Calculated properties

* anatase (TiO2): r2SCAN+rVV10 volume 11 Å³ per atom [measured: volume 11.36 Å³/atom (diffraction)]
* (101) Ca2Pt2Ge surface (space group C2/c, monoclinic): LDA work function 3.6 eV
* UTaO5 (space group P2221, orthorhombic): r2SCAN energy of formation -3.3 eV per atom
* CdAlSbTe (space group R3m, rhombohedral): r2SCAN+rVV10 energy of formation -0.4 eV per atom
* Cs2HfO3 (space group Cmc21): r2SCAN electronic permittivity by r2SCAN 2.83
* PtAg24Sn7 (space group Imm2, orthorhombic): r2SCAN density 10.12 g/cm³, energy above competing phases 59 meV/atom, cohesive energy 3.03 eV/atom, states at Fermi level 0.26 per eV per atom
* Ba2Cu2HfS5 (space group C2/m): r2SCAN shear modulus 34 GPa, Young's modulus 85 GPa
* ScIn2S4 (space group R-3m, rhombohedral): r2SCAN+rVV10 shear modulus 10 GPa, Young's modulus 27 GPa